Simulation summary

Within PBEsol, Zn4HgTe5 (I-4m2) (under +2.4% shear between [100] and [001]) is found to have a computed Eg (direct) of 0.651 eV. Within rSCAN, GaAuHf (F-43m) (under biaxial strain of +2% in the (001) plane) is found to have a computed Eg (direct) of 0.982 eV. potassium germyl (KGeH3) (R3m) was studied in HSE06, where its computed Eg (direct) equals 2.945 eV and its directionally averaged hole effective mass (harmonic mean) equals 0.535 m_0. Within CAM-B3LYP, wurtzite BAs (P63mc) (-3% uniaxial strain along [0001]) is found to have a computed Eg (direct) of 5.622 eV. As measured, unstrained BAs (zinc blende, F-43m) has a smallest direct gap of 4.12 eV (300 K, spectroscopic ellipsometry).